formula  symmetry  case  method  result  measured
monoclinic Zn2CdMg3S6  Cm, monoclinic  -  DFT (r2SCAN)  computed smallest direct gap 3.041 eV  -
monoclinic TaSrH7  P2_1/m, monoclinic  -  LMBJ  computed smallest direct gap 3.177 eV  -
orthorhombic AlGa4As3Sb2  Imm2, orthorhombic  +1.5% biaxial strain in the (100) plane, other dimensions held  hybrid DFT (HSE06)  computed smallest direct gap 0.740 eV; strain energy 5.384 meV/atom; average in-plane stress (tensile positive) 2.399 GPa  -
Ga2TeSe  Ima2  +3% biaxial strain in the (001) plane, other dimensions held  evGW0@r²SCAN  computed smallest direct gap 0.880 eV  GaTe0.5Se0.5 (alloy, monoclinic, C2/m): band gap = 1.8 eV (nanostructure, photoluminescence)
tetragonal Hg4ZnSe2Te3  I-4m2, tetragonal  -  B3LYP  computed smallest direct gap 0.275 eV  -
wolframite-type InVO4  P2/c  +1% biaxial strain in the (100) plane  hybrid DFT (HSE06)  computed smallest direct gap 2.960 eV  -
trigonal LaBaNaBr6  P3, trigonal  +0.5% biaxial strain in the (0001) plane  DFT (r2SCAN)  computed smallest direct gap 3.590 eV  -
Rb2CuAgHfTe4  C222  at 3 GPa  DFT (r2SCAN)  computed smallest direct gap 1.806 eV  -